First-principles data

r2SCAN run on fluorite-type PtAl2 (Fm-3m), +2.4% uniaxial strain along [111] finished: density of states within about 0.2 eV of the Fermi energy = 0.379 states/eV per atom, ⟨v_F⟩ = 10.24 10⁵ m/s, ΔE vs. the undeformed cell = 4.233 meV atom⁻¹, stress along the uniaxial loading direction (positive for tension) = 3.073 GPa
HSEsol run on tetragonal CaRu₂Sb₂ (I4/mmm, #139), using the LaRu₂Sb₂ cell parameters finished: computed energy gap = 0.00 eV
SG4 run on orthorhombic Cd₅Cu (Pmmm, #47), using the Ag₅Cu cell parameters finished: density of states within about 0.2 eV of the Fermi energy = 0.284 states/eV per atom
OFR2 run on trigonal PtAuIn₂ (P3̄m1, #164) finished: density of states within about 0.2 eV of the Fermi energy = 0.375 states/eV per atom, ⟨v_F⟩ = 9.799 10⁵ m/s
BLYP run on cubic Mn₂FeSn (F4̄3m, #216) finished: density of states within about 0.2 eV of the Fermi energy = 0.825 states/eV per atom, ⟨v_F⟩ = 2.702 10⁵ m/s, spin polarisation of the electronic states near the Fermi level = -12.43 %, maximum site-projected spin moment = 3.099 Bohr magnetons
PBEsol run on tetragonal TiCu₄Al₃ (I4/mmm, #139) finished: E_form = -0.23 eV/atom
HSE06+D3(BJ) run on Bi2S2ICl (Pm) finished: average volume per atom = 29.3 Å^3/atom
HISS+SOC run on chalcopyrite-type zinc germanium phosphide, sheared by +2.25% between the [100] and [001] axes finished: computed direct gap E_g,dir = 2.248 eV; vs measured: unstrained ZnGeP2 (chalcopyrite, I-42d): smallest direct gap 2.37 eV (300 K, A transition, pseudodirect material)
r2SCAN run on cubic AuAgZn₂ (Fm3̄m, #225) finished: average volume per atom = 15.5 Å^3/atom; vs measured: volume 15.60 Å³/atom (diffraction)
HSE06+BSE run on rhombohedral NaBiHf₂O₆ (R3, #146) finished: index of refraction n at a wavelength of 589 nm accounting for electron-hole attraction = 2.335
HSE06 run on HfNi5 (Cmmm) finished: density of states within about 0.2 eV of the Fermi energy = 0.385 states/eV per atom
PET-OMat-S (machine-learned potential) run on tetragonal ordered InAs₀.₈Sb₀.₂ (I4̄, #82), sheared by +2.4% between the [001] and [110] axes finished: lowest zone-centre optic mode frequency (negative when imaginary) = 52.93 cm^-1
HSE06 run on orthorhombic ordered Mg₁.₅Zn₀.₅YSi₂ (Fmmm, #69) finished: computed energy gap = 0.00 eV
HSE06 run on monoclinic K₂PbHfTe₄ (P2/m, #10), at a pressure of 2 GPa finished: cell length a = 7.788 Å, b-axis length = 4.312 Å, lattice constant c = 8.263 Å, calculated density = 6.080 g/cm³, average distance from each atom to its closest neighbor = 3.062 Å, distance from hafnium to the closest atom in its first coordination shell = 2.865 Å
r2SCAN run on orthorhombic WRu₄Al₃ (Pmmm, #47) finished: intrinsic resistivity at 300 K = 17.0 uOhm cm
r2SCAN run on CaCo2O6 (P-31m), +0.75% uniaxial strain along [11-20] finished: average volume per atom = 11.2 Å^3/atom
HSE06 run on monoclinic Ta₅Cu (C2/m, #12) finished: computed energy gap = 0.00 eV
PBE0-1/3 run on In2SiGeO6 (P31m) finished: average volume per atom = 13.9 Å^3/atom
PET-OMat-S (machine-learned potential) run on trigonal Cd₅HgS₂Te₄ (P3m1, #156) finished: shear modulus (VRH average) = 13.49 GPa, Young's modulus (Voigt–Reuss–Hill average) = 36.18 GPa, C11 = 56.11 GPa, C12 = 30.51 GPa, C13 = 26.09 GPa, C33 = 64.17 GPa
r2SCAN run on hexagonal CuAl₅ (P6̄2m, #189) (remark: doubtful: the k-mesh, or the interpolation on it, may be too coarse) finished: cell length a = 4.779 Å, lattice constant c = 4.603 Å
PET-OMat-S (machine-learned potential) run on Cd2Sn2P3Sb (C2), +1.5% biaxial strain in the (010) plane finished: lowest zone-centre optic mode frequency (negative when imaginary) = 46.33 cm^-1
r2SCAN+D4 run on triclinic ordered AgZnAl₀.₅Ga₀.₅Se₃ (P1, #1) finished: average volume per atom = 23.8 Å^3/atom
PET-MAD-S 1.6 (machine-learned potential) run on orthorhombic La₄Cu₃Ge (Pmm2, #25), (001) biaxial strain, ε = +1.6% finished: ΔE vs. the undeformed cell = 2.847 meV atom⁻¹, mean in-plane stress σ_∥ (positive = tensile) = 1.177 GPa
HSE06 run on tetragonal Al₂BAs₃ (I4̄m2, #119), under biaxial strain of +1.5% in the (001) plane, other dimensions fixed finished: computed energy gap = 1.57 eV